First-principles data

According to DFT (PBEsol), ZrMoN [P4/nmm] has a V/N of 13.2 Å³/atom. According to BEEF-vdW, ScInGa2N4 [P3m1] (at 3 GPa) has a V/N of 13.4 Å³/atom. According to DFT (PBEsol), YAgCuIn [Imm2] has a V/N of 19.0 Å³/atom. At the HSE06 hybrid DFT level, GeSiC [P3m1] (uniaxial strain ε = -1% along [0001]) shows a V/N of 14.0 Å³/atom. At the r²SCAN+D3(BJ) level, MgThI2Br4 [C2/m] shows a V/N of 37.8 Å³/atom. At the r2SCAN meta-GGA level, Fr2MoCuI6 [Fm-3m] (under an applied pressure of 1.5 GPa) (remark: not the ground state) shows a V/N of 36.4 Å³/atom. According to r2SCAN meta-GGA, Rb4IrO4 [C2/m] has a V/N of 21.4 Å³/atom. According to r²SCAN+SOC, W2TaNbC4 [Pmmm] has a V/N of 10.8 Å³/atom. According to r²SCAN+rVV10, GeSi3 [C2/m] has a V/N of 20.6 Å³/atom. At the PET-OMat-S (machine-learned potential) level, Mg2Hg2S3Se [R3m] shows a V/N of 25.8 Å³/atom. According to HSE06 hybrid DFT, SrCa3Zn2 [P4mm] has a V/N of 32.9 Å³/atom. When NbS (P63/mmc) is measured, the volume is 15.42 Å³/atom (diffraction). According to AM05, NiAs-type NbS has a V/N of 15.2 Å³/atom. According to DFT (PBEsol), LiNi2IO6 [R3] has a V/N of 10.3 Å³/atom. According to DFT-LDA, TiCuAl2 [I-4m2] has a V/N of 14.2 Å³/atom. As measured, unstrained NbRh (P4/mmm) has a volume of 15.38 Å³/atom (diffraction). At the SevenNet-l3i5 (machine-learned potential) level, NbRh [P4/mmm] (+1.6% isotropic strain within the (100) plane) shows a V/N of 16.3 Å³/atom. At the LAK level, Ti2Pt2GeSi [P-4m2] shows a V/N of 17.6 Å³/atom.